Simulation summary

Calculations on LaSeF (P63mc, #186) with DFT-PBEsol yield an average electron effective mass of 1.57 m0.

Calculations on BaRhSnGe2 (I4mm, #107) with DFT-r2SCAN yield a formation energy per atom of -0.59 eV/atom.

Calculations on Fe2PdPtNi4B4 (Amm2, #38) with DFT-HSE06 yield an average volume per atom of 9.8 A^3/atom.

Calculations on WRu3In2 (P4/mmm, #123) with DFT (LDA) yield a computed E_gap of 0.00 eV.

With HSEsol+SOC, we obtain for Zn3CdSTe3 (Cm, #8) a reciprocal of the direction-averaged inverse hole effective mass of 0.241 m0 and a ΔH_mix relative to Zn4STe3 (I-42m) and Cd4STe3 (I-42m) of 5.307 meV atom⁻¹.

With DFT-HSE06, we obtain for FePdCu2 (P4mm) (remark: doubtful: the run may have ended in a false, metastable or unconverged electronic or spin state; without LO-TO splitting) a maximum zone-center phonon frequency (no LO-TO splitting) of 236 cm^-1.

With DFT-r2SCAN, we obtain for CsCa4As3 (P4/mmm) (remark: without LO-TO splitting) a maximum zone-center phonon frequency (no LO-TO splitting) of 244 cm^-1.

With DFT (LDA), we obtain for RbLiBr2 (R-3m, #166) an average volume per atom of 26.9 A^3/atom. As measured, RbLiBr2 (Cmcm) has a volume of 31.56 Å³/atom (diffraction).

With HISS, we obtain for CoIn (Pm-3m, #221) (remark: doubtful) an average volume per atom of 17.7 A^3/atom.

With DFT-r2SCAN, we obtain for HgRh2O4 (Fd-3m, #227) a reciprocal of the direction-averaged inverse hole effective mass of 1.302 m0.

Calculations on SrAu5Zn (I-4m2, #119) with PET-OMat-S (machine-learned potential) yield a lowest optical phonon frequency at Γ (imaginary shown as negative) of 24.82 cm^-1.

Calculations on CsRbAg2Te2 (P-3m1, #164) with r²SCAN+D3(BJ) yield an average electron effective mass of 0.11 m0.

With DFT-PBEsol, we obtain for CaZn2SeO6 (R-3, #148) (lattice parameters set to CaZn2TeO6 values) (remark: without LO-TO splitting) a maximum zone-center phonon frequency (no LO-TO splitting) of 647 cm^-1.

With DFT-HSE06, we obtain for La2HfO5 (Cmcm) a computed direct band gap of 5.146 eV.

Calculations on C40 WSi2 (-1% (10-10) biaxial strain) with PET-MAD-S 1.6+D3(BJ) (machine-learned potential) yield a lowest optical phonon frequency at Γ (imaginary shown as negative) of 158.4 cm^-1.

Calculations on Mg2Cd3O5 (I4/mmm) (on the lattice of Mg2Zn3O5) with DFT (LDA) yield a computed direct band gap of 2.667 eV.

With PET-MAD-S 1.6 (machine-learned potential), we obtain for ScLaCuGa (F-43m) a C11 of 77.40 GPa, a C12 of 52.38 GPa and a C44 of -30.70 GPa.

With DFT-r2SCAN, we obtain for TaBiV2O10 (Amm2, #38) a computed E_gap of 1.59 eV.

Calculations on CuHfP2 (P4/nmm, #129) with vdW-DF-cx (remark: doubtful: the average over energy may be far from the value at the Fermi level itself, and can even change the other way) yield a density of electronic states g(E) within roughly 0.2 eV on either side of the Fermi level of 0.307 states/eV per atom.

Calculations on VCl2 (C2/m, #12) with HSE06+D3(BJ) yield a computed E_gap of 4.10 eV.

Calculations on TaNbCSn (P-3m1, #164) with PBEsol+SOC yield a computed E_gap of 0.00 eV.

Calculations on black orthorhombic CsPbI3 with DFT-r2SCAN yield a lowest optical phonon frequency at Γ (imaginary shown as negative) of 16.64 cm^-1.

With DD-r²SCANH, we obtain for In2SeS (Cm, #8) a computed E_gap of 1.96 eV.

With MACE-MPA-0 (machine-learned potential), we obtain for BeZn2OTe2 (P63mc, #186) a formation energy per atom of -0.70 eV/atom.

Calculations on Rb2ZrCl4Br2 (I4/mmm, #139) with DFT-r2SCAN yield a static dielectric constant of 8.5.

With DFT-r2SCAN, we obtain for NiAu2In (P4/mmm, #123) (lattice parameters set to PdAu2In values) a magnetization M of 0.08 μ_B/atom.

Calculations on 6H-ZnS (P63mc, #186) (P = 3 GPa) with Stillinger-Weber (force field) yield an average volume per atom of 19.2 A^3/atom. When ZnS (16-layer polytype, P63mc) at ambient pressure is measured, the volume is 19.78 Å³/atom (diffraction).

With DFT-PBEsol, we obtain for NbNS (Immm, #71) (remark: without LO-TO splitting) a maximum zone-center phonon frequency (no LO-TO splitting) of 949 cm^-1.

With DFT-PBEsol, we obtain for LiAgAl2Te4 (I-42m, #121) (remark: doubtful) an average electronic part of the relative permittivity of 7.518 and a mean long-wavelength refractive index of 2.742.

Calculations on ScGa2Al2N5 (R3m) (-0.5% biaxial strain in the (0001) plane) with DFT-HSE06 (remark: without LO-TO splitting) yield a maximum zone-center phonon frequency (no LO-TO splitting) of 821 cm^-1.

With DFT-PBEsol, we obtain for Sr2CdO3 (I4/mmm, #139) (P = 8 GPa) (remark: without LO-TO splitting) a maximum zone-center phonon frequency (no LO-TO splitting) of 514 cm^-1.

With DFT-HSE06, we obtain for CdI2-type SiS2 (P-3m1, #164) (applied [11-20]–[0001] shear of +2.4%) a computed direct band gap of 2.865 eV.